When rhombohedral KTe₂Ti (space group R3m) is calculated with PBEsol+DMFT, the largest lasting moment of a d shell in the paramagnet is 0.768 μB, the largest instantaneous moment of a d shell is 1.662 μB and the mass enhancement of the quasiparticles is 1.813.

When rhombohedral NbS₆Sn₂ (space group R-3) is calculated with HSE06, the calculated band gap is 0.0 eV.

When Ni5Al7 (space group Amm2) is calculated with r2SCAN, the calculated band gap is 0.0 eV.

When monoclinic Au₂Pd₆V (space group C2/m) is calculated with PBEsol, the net moment is 0.1 μB/atom.

We ran r2SCAN on Fe5Co2Pd (space group I-4m2) (+1.5% biaxial strain in the (001) plane, other dimensions held) and found that its net moment is 2.2 μB/atom.

We ran SCAN on tetragonal Cs₃F₆In (space group I4/mmm) and found that its calculated smallest direct gap is 6.009 eV.

When W2Pb2S5Se3 (space group P3m1) (at 1.5 GPa) is calculated with r2SCAN+rVV10, the density of states within about 0.4 eV of the Fermi level is 0.397 states/eV per atom.

When Nb5S2 (space group I4/mmm) is calculated with LDA (remark: doubtful), the density of states within about 0.2 eV of the Fermi level is 0.689 states/eV per atom.

When tetragonal BaFe₂LaO₅ (space group P4/mmm) (ferromagnetic) is calculated with MS-B86bl, the density of states within about 0.2 eV of the Fermi level is 0.354 states/eV per atom, the spin polarisation near the Fermi level is -71.12 % and the largest spin moment on one atom is 3.615 μB.

When tetragonal Co₅Mo₄V (space group P4/mmm) is calculated with MACE-MPA-0 (machine-learned potential), the bulk modulus is 231 GPa.

We ran HSE06 on rhombohedral ordered Ge₁.₅Si₁.₅N₄ (space group R3) (uniaxial strain ε = +3% along [0001]) and found that its lattice constant a is 9.290 Å, its lattice constant c is 5.905 Å, its density is 4.676 g/cm³, its mean distance to the nearest neighbour is 1.764 Å, its shortest distance from N to its first shell of neighbours is 1.740 Å and its longest distance from N to its first shell of neighbours is 1.870 Å.

We ran r2SCAN on orthorhombic Cd₃MgSe₃Te (space group Pmm2) and found that its lattice constant a is 4.061 Å, its lattice constant b is 5.750 Å, its lattice constant c is 8.157 Å, its density is 6.329 g/cm³, its mean distance to the nearest neighbour is 2.817 Å and its shortest distance from Cd to its first shell of neighbours is 2.831 Å.

When rhombohedral Ir₂Np (space group R-3m) is calculated with r2SCAN, the volume is 18 Å³/atom. In the lab, Ir2Np (Fd-3m) shows a volume of 17.64 Å³/atom (diffraction).

When monoclinic NbO₅Ta (space group Cm) is calculated with PBEsol, the volume is 18 Å³/atom.

When orthorhombic Lu₂SSe₂ (space group Immm) (uniaxial strain ε = -2% along [001]) is calculated with HSE06, the calculated smallest direct gap is 2.332 eV.

We ran vdW-DF-cx on trigonal Bi₂Lu₃P (space group P-3m1) (-0.75% isotropic strain within the (0001) plane) and found that its density of states within about 0.2 eV of the Fermi level is 0.229 states/eV per atom.

When KHI2 (space group R-3m) is calculated with HISS, the calculated smallest direct gap is 5.114 eV, the hole mass (harmonic mean over directions) is 0.978 m_e, the shear modulus (Hill average) is 1.25 GPa, the Young's modulus (Hill average) is 3.56 GPa, the elastic constant C11 is 8.09 GPa and the elastic constant C12 is 5.91 GPa.

We ran SevenNet-0+D3(BJ) (machine-learned potential) on monoclinic AsCaPRb₂Sr (space group Pm) (uniaxial strain ε = -1.5% along [100]) and found that its energy relative to the unstrained cell is 0.460 meV/atom and its uniaxial stress, positive in tension is -0.244 GPa.

We ran GW (G₀W₀@HSE06) on chalcopyrite CuBSe2 (space group I-42d) and found that its calculated smallest direct gap is 2.395 eV and its median energy of the optical transitions is 5.864 eV.

We ran PBEsol+DMFT on tetragonal Al₂FeIr₂MnNb₂ (space group P-4m2) (-0.75% isotropic strain within the (001) plane) and found that its calculated band gap is 0.0 eV.

When tetragonal FeNi₅ (space group P4/mmm) (+3% isotropic strain within the (001) plane) is calculated with PET-OMat-S (machine-learned potential), the volume is 11 Å³/atom.

When triclinic C₁₆H₁₁BrO (space group P1) is calculated with r2SCAN+rVV10+SOC (remark: doubtful), the mean electron mass is 5.05 m_e.

When rhombohedral As₂FeNaO₆ (space group R3) is calculated with PBEsol (remark: not the ground state), the volume is 12 Å³/atom.

When tetragonal CdCs₂MgP₂ (space group P-4m2) is calculated with PBEsol, the mean electron mass is 0.27 m_e.